Simulation summary

[GGA-PBE] HfTiO4 (hafnium titanate) in P-3m1, #164, in the HfSiO4 lattice: electron effective mass = 1.05 m₀
[LAK] AlNiCo in F-43m, #216, in the CoCuAl lattice: calculated band gap = 0.00 eV
[SevenNet-0 (machine-learned potential)] fluorite-type CoSi2 in Fm-3m, +1% uniaxial strain along [111]: elastic strain energy = 0.200 meV per atom, σ_uniaxial (tensile > 0) = 0.463 GPa
[PBE+U] H4CoO2Cl2 in C2/m, #12: net spin moment = 0.33 μB/atom; vs lab value: saturation moment per atom = 0.3333 μB (in a saturating field, 4 K, magnetization)
[revTPSS] TiSnPb2O6 in P4/mmm, #123 (remark: doubtful): electron effective mass = 0.68 m₀
[rVV10] Ti3SSe5 in P3m1 (remark: doubtful: it includes the strain energy of another functional's geometry): heat of formation = -1.14 eV per atom
[PBE+D3(BJ)] chalcopyrite zinc tin diarsenide in I-42d, #122: relative total energy (P3m1 phase taken as zero) = -48.08 meV per atom
[r2SCAN+D3(BJ)-ATM] HfSeTe, 2D form: electron affinity = 4.72 eV
[GGA-PBEsol] Zr2SiGe in Pmn21, #31: maximum first-shell bond length around zirconium = 2.986 Å
[vdW-DF-cx] Fe2SrP4O14 in P-1, #2, -3% biaxial strain parallel to (001) (remark: not the ground state): net spin moment = 0.48 μB/atom
[r²SCAN] rutile niobium(IV) oxide (remark: doubtful: it includes the strain energy of another functional's geometry): heat of formation = -2.80 eV per atom; vs lab value: formation enthalpy = -797 kJ/mol (rutile type)
[PET-OMat-S+D3(BJ) (machine-learned potential)] Al2In4As5Sb in P1, #1 (remark: without LO-TO splitting): highest Γ-point phonon frequency = 325 1/cm
[LDA] ScYN2 in P4/mmm, #123: minimum optical phonon frequency ω_min at the Γ point (imaginary modes negative) = -138.2 1/cm
[GFN1-xTB (tight binding)] NiCo3Si8 in Cmmm, #65, (001) in-plane biaxial strain of -4.5%, no out-of-plane cell relaxation: elastic strain energy = 67.49 meV per atom, average in-plane normal stress (+ tensile, − compressive) = -20.08 GPa
[SevenNet-0 (machine-learned potential)] Ga4SbP3As2 in Cm, #8, (001) in-plane biaxial strain of +2%, no out-of-plane cell relaxation (remark: doubtful: it relaxed to a cell whose proportions differ from the given one's by over 8%): elastic strain energy = 7.182 meV per atom, average in-plane normal stress (+ tensile, − compressive) = 2.376 GPa
[PBE+D3(BJ)] CdI2-type hafnium(IV) sulfide: minimum optical phonon frequency ω_min at the Γ point (imaginary modes negative) = 151.1 1/cm
[SevenNet-0 (machine-learned potential)] Hf2InLiO6 in R3, #146: minimum optical phonon frequency ω_min at the Γ point (imaginary modes negative) = 100.3 1/cm
[EAM (force field)] L10 FeNi in P4/mmm, #123, under 1.5 GPa pressure: minimum optical phonon frequency ω_min at the Γ point (imaginary modes negative) = 382.3 1/cm
[GGA-PBEsol] CdZnS2 in P-4m2: crystallographic density Dx = 4.613 g/cc, average nearest-neighbor distance = 2.380 Å, lattice parameter along the a axis = 3.927 Å, unit-cell edge length c = 5.647 Å, average distance from the S site to its 4 nearest neighbors = 2.421 Å
[PET-OMat-S (machine-learned potential)] Pb5SSe2Te2 in R3m: heat of formation = -0.49 eV per atom
[GGA-PBE] NbTaAl2O8 in Cm, #8, +1% biaxial strain parallel to (010) (remark: doubtful): harmonic mean of the directional hole effective masses = 2.992 m₀
[PBE+SOC] Cd2SSe in P3m1, #156: volume = 27.8 Å^3/atom
[GGA-PBE] paraelectric LiNbO3 in R-3c, -3% biaxial strain in the (11-20) plane: elastic strain energy = 20.94 meV per atom, average in-plane normal stress (+ tensile, − compressive) = -10.30 GPa
[GGA-PBEsol] CuAuNb2Sc2 in Cm, #8, (001) in-plane biaxial strain of +1.5%, no out-of-plane cell relaxation (remark: doubtful: the average over energy may be far from the value at the Fermi level itself, and can even change the other way): mean density of states in a window of roughly ±0.2 eV centred on EF = 0.664 states/eV per atom